| Formula | Space group | System | Theory | Remark | Result | lab value |
|---|---|---|---|---|---|---|
| Cs$_{2}$Pt$_{3}$S$_{2}$Se$_{2}$ | Fmm2, #42 | +1% biaxial strain in the (001) plane | DFT-PBEsol | doubtful | effective mass of electrons 1.00 m₀ | - |
| CGaLi | P6$_{3}$/mmc, #194 | - | MS2 | - | ΔH$_{f}$ 0.35 eV atom⁻¹ | - |
| rock-salt NZr | - | - | BLYP | - | electronic DOS in a window of about ±0.2 eV centered on the Fermi energy 0.359 states/eV per atom; average Fermi velocity 9.622 10⁵ m/s | - |
| GaAlSb2 | C2/m | +2% biaxial strain in the (001) plane | revPBE | doubtful: the k-mesh, or the interpolation on it, may be too coarse | electronic DOS in a window of about ±0.2 eV centered on the Fermi energy 0.366 states/eV per atom; average Fermi velocity 9.325 10⁵ m/s | - |
| O$_{6}$Si$_{2}$Ti | C222, #21 | - | DFT-HSE06 | - | computed bandgap energy 6.15 eV | - |
| N$_{4}$SiZr$_{2}$ | I$\bar{4}$2d, #122 | - | PET-MAD-S 1.6 (machine-learned potential) | - | G$_{VRH}$ 84.30 GPa; E$_{Hill}$ 219.0 GPa; c$_{11}$ 270.4 GPa; c$_{12}$ 155.0 GPa; c$_{13}$ 113.3 GPa; c$_{33}$ 327.8 GPa | - |
| Hf$_{2}$O$_{8}$SnZr | Pm, #6 | - | DFT-r2SCAN | - | effective mass of electrons 0.57 m₀ | - |
| Zn2SnGeO6 | R3 | - | rigid-ion Morse (force field) | - | G$_{VRH}$ 108.9 GPa; E$_{Hill}$ 278.4 GPa; c$_{11}$ 362.1 GPa; c$_{12}$ 133.1 GPa; c$_{13}$ 133.6 GPa; c$_{33}$ 363.9 GPa | - |
| HfS$_{2}$Se$_{2}$Zr | - | two-dimensional (2D) nanosheet, +2% biaxial strain in its plane | PET-OMat-S+D3(BJ) (machine-learned potential) | without LO-TO splitting | ω$_{max}$(Γ) 297 cm-1 | - |
| MgZnO2 | R-3m | -0.5% biaxial strain in the (0001) plane | DFT (LDA) | without LO-TO splitting | ω$_{max}$(Γ) 558 cm-1 | - |
| Au$_{2}$ClI$_{5}$Rb$_{2}$ | Cm, #8 | -3% biaxial strain in the (100) plane | HSE06@PBE | - | computed lowest direct band-gap energy E$_{dir}$ 0.788 eV | - |
| Al$_{2}$FeLa$_{3}$O$_{9}$ | P4/mmm, #123 | - | DFT-PBE | - | unit cell dimension a 3.816 Å; c-axis lattice parameter 11.52 Å; ρ 6.637 g cm⁻³; mean nearest-neighbor separation 2.062 Å | - |
| cubic AlLaO$_{3}$ | - | -1% biaxial strain in the (111) plane | PET-OMat-S (machine-learned potential) | - | min. optical phonon freq. at Γ (imag. as negative) 136.0 cm-1 | - |
| AsIn$_{6}$P$_{5}$ | Cm, #8 | - | GFN1-xTB (tight binding) | without LO-TO splitting | ω$_{max}$(Γ) 455 cm-1 | - |
| Al$_{2}$Mg$_{3}$N$_{4}$ | C2/c, #15 | - | PET-MAD-S 1.6 (machine-learned potential) | - | mean atomic volume 10.8 Å^3/atom | - |
| O$_{4}$TiZr | Cmmm, #65 | +1% biaxial strain in the (001) plane | DFT-PBE | - | harmonic average of the effective mass of holes over crystal directions 2.354 m₀; E$_{strained}$ − E$_{unstrained}$ 2.159 meV/atom; ⟨σ$_{∥}$⟩ (tension positive) 3.180 GPa | - |
| Sr2HfPbO6 | P4/mmm | - | DFT-PBE | - | ρ 7.335 g cm⁻³; mean nearest-neighbor separation 2.252 Å; unit cell dimension a 5.940 Å; c-axis lattice parameter 4.215 Å; average Pb-site bond length (6 nearest neighbors) 2.135 Å | - |
| Al$_{2}$NP | P3m1, #156 | - | SevenNet-l3i5 (machine-learned potential) | - | G$_{VRH}$ 37.26 GPa; E$_{Hill}$ 100.1 GPa; c$_{11}$ 158.9 GPa; c$_{12}$ 87.94 GPa; c$_{13}$ 66.61 GPa; c$_{33}$ 201.3 GPa | - |
| HgPbTe$_{2}$ | R3m, #160 | +3.6% biaxial strain in the (0001) plane, other dimensions held | PBE+D3(BJ) | - | harmonic average of the effective mass of holes over crystal directions 0.434 m₀; E$_{strained}$ − E$_{unstrained}$ 16.76 meV/atom; ⟨σ$_{∥}$⟩ (tension positive) 1.916 GPa | - |
| CO$_{6}$Ti$_{2}$ | C222, #21 | - | DFT-PBE | doubtful | effective mass of electrons 1.60 m₀ | - |
| BiCrO$_{3}$ | R32, #155 | - | DFT-PBEsol | - | computed bandgap energy 0.18 eV | BiCrO3 (C2/c): band gap 2.7 eV (approximate value) |
| SmTe | P6$_{3}$/mmc, #194 | started as NiAs type | PET-OMat-S (machine-learned potential) | - | B$_{0}$ 58 GPa | SmTe (cubic, Fm-3m): bulk modulus 40 GPa |
| body-centered cubic Na | - | at 2 GPa | PET-OMat-S (machine-learned potential) | - | mean atomic volume 30.8 Å^3/atom | Na (Im-3m) at ambient pressure: volume 39.49 Å³/atom (293 K, diffraction) |
| AgInW2O8 | I-4 | - | DFT-PBE | doubtful | harmonic average of the effective mass of holes over crystal directions 9.335 m₀ | - |
| Ir2NiRuAl4 | Cmmm | - | DFT (LDA) | - | electronic DOS in a window of about ±0.2 eV centered on the Fermi energy 0.297 states/eV per atom | - |
| Ge2C | P3m1 | - | revPBE | - | mean atomic volume 15.9 Å^3/atom | - |
| Ag$_{2}$K$_{2}$SeTe | P4mm, #99 | - | DFT-PBEsol | - | effective mass of electrons 0.12 m₀ | - |
| AsGaPt$_{6}$ | P4/mmm, #123 | - | DFT (LDA) | doubtful: it includes the strain energy of another functional's geometry | ΔH$_{f}$ -0.19 eV atom⁻¹ | - |
| Pb2RuSnO6 | P4/mmm | - | DFT-r2SCAN | - | electronic DOS in a window of about ±0.2 eV centered on the Fermi energy 0.216 states/eV per atom; spin polarisation near the Fermi level -89.26 %; largest local magnetic moment (spin contribution) 1.143 Bohr magnetons | - |
| AlInN$_{2}$ | R$\bar{3}$m, #166 | - | rev-vdW-DF2 | - | ΔH$_{f}$ -0.49 eV atom⁻¹ | - |
| Mo$_{3}$N$_{8}$Ta$_{4}$W | C2/m, #12 | - | DFT-r2SCAN | - | electronic DOS in a window of about ±0.4 eV centered on the Fermi energy 0.382 states/eV per atom | - |
| GaO$_{8}$P$_{2}$Sc | P$\bar{4}$, #81 | -2% biaxial strain in the (001) plane | DFT-r2SCAN | - | effective mass of electrons 0.67 m₀ | - |